Calculated properties

With SevenNet-0 (machine-learned potential), we obtain for AlTaO4 [Cmc21] a volume of 12.2 Å³ per atom. In experiments on AlTaO4 (C2/m), the volume is 11.73 Å³/atom (diffraction). With PET-MAD-S 1.6 (machine-learned potential), we obtain for GeHfO4 [F-43m] a volume of 25.1 Å³ per atom. Experimentally, GeHfO4 (I41/a) has a volume of 10.34 Å³/atom (diffraction). Calculations on CdZn3S3Se [R3m] with SevenNet-0 (machine-learned potential) yield a volume of 22.5 Å³ per atom. With DFT (PBE), we obtain for platinum digermanide [Pnnm] a volume of 18.2 Å³ per atom. As measured, it has a volume of 17.39 Å³/atom (diffraction). With PET-MAD-S 1.6 (machine-learned potential), we obtain for Ga4PAs2Sb [Amm2] (-1% uniaxial strain parallel to [010]) a volume of 23.5 Å³ per atom. Calculations on HfZr2TaSi4 [Pmmm] (at 4.5 GPa) with PET-MAD-S 1.6 (machine-learned potential) yield a volume of 16.8 Å³ per atom. With DFT (PBE), we obtain for cubic Laves phase Ni2La (biaxial ε_∥ = +0.5%, (110) plane) a volume of 16.8 Å³ per atom. Experimentally, unstrained Ni2La (Fd-3m) has a volume of 16.29 Å³/atom (diffraction). With DFT (LDA), we obtain for zinc-blende Si0.5Ge0.5 (at 4 GPa) a volume of 19.9 Å³ per atom. With MACE-MPA-0 (machine-learned potential), we obtain for ordered Hf0.5Ti0.5Si [Pmc21] a volume of 16.0 Å³ per atom. Calculations on cubic SZO with DFT (PBE) yield a volume of 14.4 Å³ per atom. In the lab, SrZrO3 (Pnma) shows a volume of 13.79 Å³/atom (diffraction). Calculations on V2TiSi2C5 [R3m] with MACE-MPA-0 (machine-learned potential) yield a volume of 11.5 Å³ per atom. With DFT (PBE), we obtain for CoNi3Al4 [R3] a volume of 12.4 Å³ per atom. Calculations on A15 PbV3 with DFT (r2SCAN) yield a volume of 15.6 Å³ per atom. Measurements on it find a volume of 15.04 Å³/atom (diffraction). With AM05, we obtain for face-centered cubic potassium metal a volume of 62.6 Å³ per atom. In experiments on K (Im-3m), the volume is 71.77 Å³/atom (66 K, diffraction). Calculations on BAl3N4 [Cm] with DFT (r2SCAN) yield a volume of 9.3 Å³ per atom. With rigid-ion Morse (force field), we obtain for lithium niobate-type zinc metagermanate a volume of 9.4 Å³ per atom. With PET-OMat-S (machine-learned potential), we obtain for Na3CuO2 [Ibam] (-1.6% biaxial strain in the (001) plane) a volume of 13.8 Å³ per atom. Calculations on Ge3Si2C [P3m1] (biaxial ε_∥ = +2%, (11-20) plane) with PET-OMat-S (machine-learned potential) yield a volume of 19.1 Å³ per atom. Calculations on cadmium sulphide [P63/mmc] with DFT (PBEsol) yield a volume of 20.1 Å³ per atom. In the lab, CdS (F-43m) shows a volume of 24.81 Å³/atom (diffraction). With DFT (PBE), we obtain for cubic cesium lead tribromide [Pm-3m] (biaxial ε_∥ = -2%, (111) plane) a volume of 42.7 Å³ per atom. As measured, unstrained CsPbBr3 (Pm-3m) has a volume of 40.45 Å³/atom (diffraction). Calculations on Cr12Lu2As7 [Pm] with DFT (PBE) yield a volume of 15.0 Å³ per atom. Calculations on RuAg [Pmma] with MACE-MPA-0 (machine-learned potential) yield a volume of 15.8 Å³ per atom. Calculations on SnBi4Te7 [P-3m1] (+2.4% biaxial strain in the (0001) plane) with GFN1-xTB (tight binding) yield a volume of 29.8 Å³ per atom. With PET-OMAD-S (machine-learned potential), we obtain for ordered Nb0.4Ta0.6C [R3m] a volume of 12.8 Å³ per atom. With MACE-MPA-0 (machine-learned potential), we obtain for BiSbAs2O10 [P-1] (biaxial ε_∥ = -2%, (100) plane) a volume of 14.3 Å³ per atom. With DFT (PBE), we obtain for ThMn12-type TiBe12 (biaxial ε_∥ = +2.25%, (100) plane) a volume of 8.9 Å³ per atom. Calculations on CoAl2 [P-3m1] with EAM (force field) (remark: doubtful: it relaxed to a cell whose proportions differ from the given one's by over 8%) yield a volume of 14.6 Å³ per atom. Calculations on PbIn6Au2 [P-3m1] with SevenNet-0 (machine-learned potential) yield a volume of 27.6 Å³ per atom. With SevenNet-0 (machine-learned potential), we obtain for pyrite-type cobalt diselenide a volume of 16.7 Å³ per atom. Experiment gives it a volume of 16.76 Å³/atom (diffraction). With MACE-MPA-0 (machine-learned potential), we obtain for CuGa2SiN4 [P-6m2] (+1.5% biaxial strain in the (0001) plane) a volume of 10.7 Å³ per atom. With PET-OMat-S (machine-learned potential), we obtain for In5GaN6 [P-6m2] a volume of 14.8 Å³ per atom. With EAM (force field), we obtain for PdNi5 [P-3m1] a volume of 11.8 Å³ per atom.